Calculated properties

In experiments on Cd2GeO4 (Pnma), a = 11.12, b = 6.57, c = 5.19 Å (diffraction, on the paper's own axes). GGA-PBE predicts that olivine-type Cd2GeO4 (Pnma) has a unit cell dimension a of 11.386 Å, a unit cell dimension b of 6.676 Å and a unit cell dimension c of 5.278 Å. As measured, YF3 (Pnma) has a = 6.367, b = 6.858, c = 4.393 Å (orthorhombic beta-YF3 type, 293 K, Pnma setting, X-ray diffraction, on the paper's own axes). PBE0 gives orthorhombic YF3 (Pnma) a unit cell dimension a of 6.257 Å, a unit cell dimension b of 6.872 Å and a unit cell dimension c of 4.558 Å. Experiment gives LaH2 (Fm-3m) a = 5.663 Å (fluorite). vdW-DF-cx predicts that cubic LaH2 has a unit cell dimension a of 5.609 Å. In experiments on CrPdO2 (R-3m), a = 2.923, c = 18.093 Å (delafossite, 300 K, hexagonal setting, synchrotron X-ray powder diffraction). r²SCAN gives CrPdO2 delafossite a unit cell dimension a of 2.917 Å and a unit cell dimension c of 18.170 Å. Experimentally, InZr2C (P63/mmc) has a = 3.34, c = 14.91 Å (MAX phase). LAK predicts that InZr2C MAX phase has a unit cell dimension a of 3.397 Å and a unit cell dimension c of 15.277 Å. As measured, AlO2H (Pmn21) has a = 2.832, b = 4.224, c = 4.713 Å (diffraction, on the paper's own axes). HSEsol predicts that δ-AlO2H (Pmn2_1) has a unit cell dimension a of 2.814 Å, a unit cell dimension b of 4.183 Å and a unit cell dimension c of 4.674 Å. As measured, Fe14Y2B (P42/mnm) has a = 8.76, c = 12.03 Å. GGA-PBEsol gives Fe14Y2B (P4_2/mnm) a unit cell dimension a of 8.488 Å and a unit cell dimension c of 11.704 Å. When Cs2TeBr6 (Fm-3m) is measured, a = 10.919 Å (cubic). revPBE+D3 predicts that vacancy-ordered double perovskite Cs2TeBr6 has a unit cell dimension a of 11.066 Å. r2SCAN+D4 gives chalcopyrite FeAgSe2 (I-42d) a unit cell dimension a of 5.902 Å and a unit cell dimension c of 10.875 Å. In experiments on AuSc (Pm-3m), a = 3.369 Å (experimental lattice constant quoted from earlier work). RPBE gives B2 AuSc a unit cell dimension a of 3.439 Å. As measured, MoLi2O4 (R-3) has a = 14.318, c = 9.576 Å (150 K, diffraction). rev-vdW-DF2 gives phenakite-type MoLi2O4 a unit cell dimension a of 14.380 Å and a unit cell dimension c of 9.599 Å. Measurements on Al2Hf (P63/mmc) find a = 5.241, c = 8.674 Å (powder X-ray diffraction). HSEsol predicts that C14 Al2Hf (P6_3/mmc) has a unit cell dimension a of 5.213 Å and a unit cell dimension c of 8.615 Å. Experiment gives RuBaO3 (R-3m) a = 5.75, c = 21.6 Å (9R, ceramic). rev-vdW-DF2 predicts that 9R-RuBaO3 (R-3m) has a unit cell dimension a of 5.736 Å and a unit cell dimension c of 21.643 Å. Experimentally, Pt2Ce (Fd-3m) has a = 7.73 Å (MgCu2 type (C15), X-ray diffraction). BEEF-vdW predicts that cubic Laves phase Pt2Ce has a unit cell dimension a of 7.850 Å. As measured, Cd3As2 (I41/acd) has a = 12.67, c = 25.48 Å (α, body-centered tetragonal, single crystal, X-ray Weissenberg photographs). B3LYP gives alpha-Cd3As2 (I4_1/acd) a unit cell dimension a of 13.154 Å and a unit cell dimension c of 25.889 Å. As measured, Tl2TeBr6 (P4/mnc) has a = 7.468 Å (X-ray powder diffraction). r2SCANh predicts that Tl2TeBr6 (P4/mnc) has a unit cell dimension a of 7.416 Å and a unit cell dimension c of 11.096 Å. When PdSe (P42/mbc) is measured, a = 11.565, c = 6.998 Å (153 K, diffraction). revPBE gives PdSe (P4_2/mbc) a unit cell dimension a of 11.847 Å and a unit cell dimension c of 7.169 Å. Experimentally, ZnYCsSe3 (Cmcm) has a = 4.141, b = 15.815, c = 10.928 Å (153 K, diffraction, on the paper's own axes). HSE06 gives ZnYCsSe3 (Cmcm) a unit cell dimension a of 4.169 Å, a unit cell dimension b of 16.162 Å and a unit cell dimension c of 10.996 Å. Experiment gives VTl3S4 (I-43m) a = 7.504 Å (diffraction). r2SCAN+D3 gives VTl3S4 (I-43m) a unit cell dimension a of 7.515 Å. optB86b-vdW gives TaCaO2N (Pmc2_1) a unit cell dimension a of 7.795 Å, a unit cell dimension b of 5.553 Å and a unit cell dimension c of 5.672 Å. In the lab, SiB6 (Pm-3m) shows a = 4.13 Å (diffraction). vdW-DF-cx gives SiB6 (Pm-3m) a unit cell dimension a of 4.134 Å. As measured, FeYO3 (Pnma) has a = 5.576, b = 7.6, c = 5.28 Å (powder XRD, on the paper's own axes). BEEF-vdW predicts that orthorhombic FeYO3 has a unit cell dimension a of 5.667 Å, a unit cell dimension b of 7.700 Å and a unit cell dimension c of 5.313 Å. As measured, Mn2Hf (P63/mmc) has a = 4.995, c = 8.213 Å (MgZn2 type, X-ray powder diffraction). r²SCAN gives C14 Mn2Hf (P6_3/mmc) a unit cell dimension a of 5.154 Å and a unit cell dimension c of 8.262 Å. When Bi2O2Se (I4/mmm) is measured, a = 3.88, c = 12.16 Å (tetragonal layered). B3LYP gives Bi2O2Se (I4/mmm) a unit cell dimension a of 3.933 Å and a unit cell dimension c of 12.561 Å. Experiment gives FeOCl (Pmmn) a = 3.302, b = 3.78, c = 7.917 Å (diffraction, on the paper's own axes). HSE06+D3 gives FeOCl (Pmmn) a unit cell dimension a of 3.295 Å, a unit cell dimension b of 3.752 Å and a unit cell dimension c of 7.917 Å. When GaAsO4 (P3121) is measured, a = 4.997, c = 11.386 Å (experimental value quoted from Cambon et al.). vdW-DF-cx gives alpha-quartz-type GaAsO4 (P3121) a unit cell dimension a of 4.970 Å and a unit cell dimension c of 11.487 Å. When InCl3 (C2/m) is measured, a = 6.415, b = 11.09, c = 6.292 Å (229.99 K, X-ray diffraction, on the paper's own axes). r²SCAN predicts that InCl3 (C2/m) has a unit cell dimension a of 6.482 Å, a unit cell dimension b of 11.216 Å, a unit cell dimension c of 6.529 Å and a beta of 108.71 deg. Experimentally, IrSc (Pm-3m) has a = 3.205 Å (CsCl type). BEEF-vdW predicts that B2 IrSc (Pm-3m) has a unit cell dimension a of 3.235 Å. As measured, KVO3 (Pbcm) has a = 5.176, b = 10.794, c = 5.68 Å (diffraction, on the paper's own axes). r2SCANh predicts that KVO3 (Pbcm) has a unit cell dimension a of 5.186 Å, a unit cell dimension b of 10.670 Å and a unit cell dimension c of 5.640 Å. Experiment gives Cd12Ge17B8O58 (P-4) a = 14.928, c = 4.697 Å (293 K, diffraction). SCAN predicts that Cd12Ge17B8O58 (P-4) has a unit cell dimension a of 14.959 Å and a unit cell dimension c of 4.708 Å. In the lab, W2LuKO8 (C2/c) shows a = 10.576, b = 10.214, c = 7.487 Å (single crystal, single-crystal X-ray diffraction, on the paper's own axes). LDA gives W2LuKO8 (C2/c) a unit cell dimension a of 10.462 Å, a unit cell dimension b of 10.139 Å, a unit cell dimension c of 7.339 Å and a beta of 130.78 deg. Experimentally, SrTiO3 (Pm-3m) has a = 3.905 Å. LDA gives cubic SrTiO3 (Pm-3m) a unit cell dimension a of 3.854 Å.